First-principles data

Within r2SCAN, AsPSe4Y6 in C2/m is found to have an average DOS within approximately ±0.4 eV of the Fermi level of 0.400 states/eV per atom, a highest phonon frequency at q = 0 for the cell used in the calculation of 307.4 1/cm and an Y3PSe2–Y3AsSe2 mixing energy (P-3m1 endmembers as reference) of 0.335 meV per atom.
AuPt3 in P4/mmm was studied in r2SCAN+rVV10, where its ΔEf equals 0.0 eV/atom.
calcium dichloride in Fm-3m was studied in LDA, where its V/N equals 23 Å³/atom. In the lab, CaCl2 (Pnnm) shows a volume of 28.09 Å³/atom (diffraction).
4H-SnS2 in P63mc (+2% biaxial strain in the (0001) plane, other dimensions held) was studied in PET-MAD-S 1.6+D3(BJ) (machine-learned potential), where its energy relative to the unstrained structure equals 9.657 meV per atom and its mean in-plane stress (negative in compression) equals 3.238 GPa.
Cd2MgSSeTe in Cm was studied in r2SCAN, where its computed Eg equals 1.5 eV.
NP3Pt2 in P21 was studied in rSCAN (remark: doubtful: it includes the strain energy of another functional's geometry), where its PtN2–PtP2 mixing energy (Pa-3 endmembers as reference) equals 57.93 meV per atom.
Within r2SCAN, SnGe2Pb5 in R3m is found to have a ΔEf of 0.2 eV/atom.
Within MACE-MPA-0 (machine-learned potential), BaBe2Sb2 in I4/mmm is found to have a V/N of 24 Å³/atom.
Within r2SCAN, AsBr2SbSn4 in P2/m (lattice parameters set to Pb4AsSbBr2 values) is found to have a computed Eg of 0.0 eV.
ordered Ge0.5Si0.5O2 in Cmmm was studied in r2SCAN (remark: without LO-TO splitting), where its highest phonon wavenumber at q = 0 (without LO–TO splitting) equals 906 1/cm.
Within LDA, titanite-type CaGe2O5 in C2/c ((001) plane strained biaxially by -2%) is found to have a computed Eg of 2.9 eV.
Within mBEEF, AuZnZr2 in P4/mmm is found to have a V/N of 19 Å³/atom.
Within SevenNet-l3i5 (machine-learned potential), As3GaIn6P4 in R3m (remark: without LO-TO splitting) is found to have a highest phonon wavenumber at q = 0 (without LO–TO splitting) of 335 1/cm.
HgO6Ti2Zn in R3 was studied in vdW-DF3-opt2, where its directionally averaged hole effective mass (harmonic mean) equals 1.480 mₑ and its highest phonon frequency at q = 0 for the cell used in the calculation equals 668.8 1/cm.
InO2V in R-3m was studied in MACE-MPA-0 (machine-learned potential), where its bulk modulus B0 equals 123 GPa.
Within r2SCAN, Mo5Nb3 in Amm2 is found to have an electron-phonon coupling strength λ of 0.291 and a mean free path of electrons at room temperature of 15.07 nm.
Within HSE06, PbSe2Zn in Cm is found to have a computed Eg of 1.6 eV.
Ga2LaY in P4/mmm was studied in PBEsol, where its elastic stiffness constant C13 equals 52.86 GPa, its elastic stiffness constant C33 equals 93.51 GPa, its elastic stiffness constant C44 equals 50.06 GPa, its Drude plasma energy ħω_p averaged over directions equals 3.745 eV, its ωp (basal plane) equals 4.034 eV and its ħω_p,c equals 3.086 eV.
Within HSE06, SiZn2 in Fm-3m ((001) plane strained biaxially by +2%) is found to have a computed Eg of 0.0 eV.
InCrO2 in R-3m was studied in HLE17, where its average DOS within approximately ±0.2 eV of the Fermi level equals 0.074 states/eV per atom and its max. atomic spin moment ms equals 3.062 μB.
inverse perovskite InLa3O (at 1.5 GPa) was studied in HSE06, where its lowest zone-centre optic mode frequency (negative when imaginary) equals 91.38 1/cm.
IrCuGa4 in P4/mmm was studied in r2SCAN+rVV10, where its V/N equals 16 Å³/atom.
Hg3SSe2 in P3m1 ([11-20] axis strained uniaxially by -2.4%) was studied in r2SCAN, where its V/N equals 28 Å³/atom.
SiTi2Zn in P4/mmm was studied in r2SCAN (remark: doubtful), where its ħω_p,c equals 2.888 eV and its ρλ product along [001] equals 29.32 10⁻¹⁶ Ω m².